Simulation summary

MgO2Sn (#99), at 2 GPa
functional: PBE+D3(BJ)
remark: doubtful
electron effective mass: 0.60 m_e

F2HfN2Zr (#115)
functional: PBE
electron effective mass: 1.28 m_e

N8SiZr5 (#82)
functional: PBEsol
electron effective mass: 1.97 m_e

CdO2Sn (#129), at 2 GPa
functional: rev-vdW-DF2
electron effective mass: 0.59 m_e

AsFeS (#14)
functional: WC
remark: doubtful
electron effective mass: 2.92 m_e

Ge3SeTe2 (#12)
functional: PBEsol
remark: doubtful: the gap is so narrow that the bands may be inverted
electron effective mass: 0.07 m_e

4H-CSi
functional: RPBE
electron effective mass: 0.36 m_e
experimental value: electron mass = 0.36 m_e (4H, 300 K)

AlSb
functional: r2SCAN
electron effective mass: 0.31 m_e
experimental value: electron mass = 0.3 m_e (approximate)

AlBaHSi (#156), biaxially strained by +1% in the (0001) plane
functional: PBE
electron effective mass: 0.28 m_e

B3 OZn, under +3.6% shear between [001] and [110]
functional: PBE
electron effective mass: 0.13 m_e
experimental value: unstrained OZn (P63mc): electron mass = 0.3 m_e

BeCd3Zn3Se7 (R3m)
functional: PBEsol
electron effective mass: 0.09 m_e

Ga3In3O12W (#146)
functional: PBE
electron effective mass: 0.26 m_e

BiNbO6Sr2 (#87)
functional: mBJ
electron effective mass: 0.67 m_e

Ca2Ga2HgO6 (#166)
functional: PBE+D3
electron effective mass: 0.23 m_e

Al2InN4Sc (#156)
functional: r2SCAN
electron effective mass: 0.30 m_e

Ag2C4N4S4Zn (#15), +1.5% [100] uniaxial strain, lateral dimensions fixed
functional: PBEsol
electron effective mass: 1.24 m_e

GeO8Si3 (#5), fixed SnSi3O8 cell
functional: PBEsol
remark: doubtful
electron effective mass: 0.63 m_e

GeSSb2Te3, atomically thin sheet, -3% in-plane uniaxial strain perpendicular to the shortest lattice vector
functional: PBEsol
remark: doubtful: the gap is so narrow that the bands may be inverted
electron effective mass: 0.25 m_e

Pb2HfTiO6 (P4mm)
functional: mBJ
remark: doubtful
electron effective mass: 1.41 m_e

orthorhombic Se2Si
functional: r2SCAN+rVV10
electron effective mass: 0.67 m_e

O6PbSrTi2 (#99), -1.5% uniaxial strain parallel to [110]
functional: WC
electron effective mass: 0.61 m_e

B7InN8 (#35), at 4 GPa
functional: rev-vdW-DF2
electron effective mass: 0.86 m_e

InN7Sc3Y3 (#160), +1.5% uniaxial strain parallel to [0001]
functional: PBE
electron effective mass: 0.33 m_e

double perovskite BiBr6Cs2Na
functional: r2SCAN
electron effective mass: 0.46 m_e

PbSSeSn, atomically thin sheet, biaxial in-plane strain ε = -0.75%
functional: LDA
electron effective mass: 0.15 m_e

Sr2CaZr2O7 (I4mm)
functional: PBE
electron effective mass: 0.54 m_e

alpha-N2SZr2, (11-20) in-plane biaxial strain of +2.4%, no out-of-plane cell relaxation
functional: PBEsol
electron effective mass: 0.42 m_e

O5SbTa (#6), (100) in-plane biaxial strain of +1.6%, no out-of-plane cell relaxation
functional: LDA
electron effective mass: 0.47 m_e

cubic perovskite PbSnO3 (Pm-3m), -2% uniaxial strain along [001]
functional: PBEsol
electron effective mass: 0.25 m_e

Hf3O8Ti (#21), (001) in-plane biaxial strain of +2%, no out-of-plane cell relaxation
functional: PBE
remark: doubtful
electron effective mass: 1.12 m_e

InN4Sc2Y (#119)
functional: PBEsol
electron effective mass: 0.28 m_e

InP
functional: WC
electron effective mass: 0.03 m_e
experimental value: electron mass = 0.078 m_e (Γ valley)